Simulation summary

With revPBE, we obtain for Sr₂MnAlO₆ [P4/mmm] (cell parameters taken from Sr₂MnFeO₆) a magnetic moment of 0.24 μB per atom.
Experimentally, unstrained VBO3 (R-3c) has a saturation moment per atom of 0.362 μB (single crystal, static magnetisation). Calculations on calcite-type VBO₃ [R-3c] (biaxial ε∥ = -1.2%, (0001) plane) with PBEsol yield a magnetic moment of 0.40 μB per atom.
Calculations on TiTaNbCo9 [Amm2] (-2% uniaxial strain along [100]) with PBE (remark: doubtful: the cells may be in different spin or electronic states, so their differences needn't come from the stated change) yield a magnetic moment of 0.00 μB per atom.
Calculations on TaVSe₅ [I4mm] (pressurized to 2 GPa) with r2SCAN (remark: doubtful) yield a magnetic moment of 0.12 μB per atom.
Calculations on HfCoNiSi₂ [I-4m2] (biaxial ε∥ = +1.5%, (100) plane) with LDA yield a magnetic moment of 0.00 μB per atom.
With MS2, we obtain for CoFePt₃Ni₃ [P-4m2] a magnetic moment of 1.09 μB per atom.
Calculations on cubic perovskite LaMnO₃ (pressurized to 12 GPa) with PBE yield a magnetic moment of 0.68 μB per atom.
Calculations on Sr2RuSnO6 [C2/m] (+4.5% shear strain between [010] and [001]) with LDA yield a magnetic moment of 0.20 μB per atom.
Calculations on TiReS₂Se₂ [P-6m2] (cell parameters taken from WReS₂Se₂) with r2SCAN+rVV10 yield a magnetic moment of 0.10 μB per atom.
With r2SCAN, we obtain for CsVI₃ [P6₃/mmc] (ferromagnetic order) a magnetic moment of 0.60 μB per atom.
Calculations on a two-dimensional crystal of VSe₂ with PBE (remark: doubtful) yield a magnetic moment of 0.24 μB per atom.
With PBE+D3(BJ), we obtain for Fe₄SeTe₃ [P4mm] a magnetic moment of 0.98 μB per atom.
Calculations on WTiV2O8 [C2/m] (+3% uniaxial strain along [100]) with PBEsol yield a magnetic moment of 0.31 μB per atom.
Calculations on RhMn [Pm-3m] with PBE yield a magnetic moment of 2.02 μB per atom.
Experimentally, unstrained Fe0.75Pt0.25 (alloy, Fm-3m) has a saturation moment per atom of 2.02 μB (experiment). Calculations on L12 Fe₃Pt [Pm-3m] (-2% axial strain in the [001] direction) with PBEsol yield a magnetic moment of 1.99 μB per atom.
Calculations on Co₁₃Ga₆Al₇ [R-3] with PBE yield a magnetic moment of 0.29 μB per atom.
Calculations on NdNi₂Si₂ [I4/mmm] with PBEsol yield a magnetic moment of 0.68 μB per atom.
With PBEsol, we obtain for CsRe₂O₆ [Fd-3m] a magnetic moment of 0.22 μB per atom.
Calculations on Cu₂TiPd [P4/mmm] with revTPSS yield a magnetic moment of 0.33 μB per atom.
Calculations on MnNiInSn [F-43m] with MS2 yield a magnetic moment of 1.02 μB per atom.
Calculations on CoAg3 [Pmmm] with PBE yield a magnetic moment of 0.42 μB per atom.
With PW91, we obtain for CuCrO₂ [C2/m] (biaxial ε∥ = -1%, (001) plane) a magnetic moment of 0.00 μB per atom.
Calculations on MnCoPd2 [Pmmm] with PBE yield a magnetic moment of 1.59 μB per atom.
With LDA, we obtain for PtNi₂Cu [P-6m2] a magnetic moment of 0.33 μB per atom.
With PBE, we obtain for CuNiF₄ [Cmmm] (+1.5% axial strain in the [100] direction) (remark: doubtful) a magnetic moment of 0.17 μB per atom.
Calculations on Na₂Mn₂PAs [P4mm] (AFM stacking of FM (001) layers) with PBEsol yield a magnetic moment of 0.00 μB per atom.
With optB88-vdW, we obtain for MnNi₂Zn [Pmmm] (remark: doubtful: it relaxed to a cell whose proportions differ from the given one's by over 8%) a magnetic moment of 1.09 μB per atom.
Calculations on MgCoO₂ [Cm] with PBE yield a magnetic moment of 0.00 μB per atom.
With r2SCAN, we obtain for Co₂NiZn [P4/mmm] a magnetic moment of 1.03 μB per atom.
Calculations on MoV3Se8 [C2/m] (-2.4% biaxial strain in the (001) plane) with PBEsol yield a magnetic moment of 0.24 μB per atom.
With PBEsol, we obtain for Cr₂PAs [P-6m2] (pressurized to 6 GPa) a magnetic moment of 0.95 μB per atom.
With PBEsol, we obtain for BaFe₂PbO₆ [P4/mmm] (biaxial ε∥ = -2.4%, (001) plane) a magnetic moment of 0.68 μB per atom.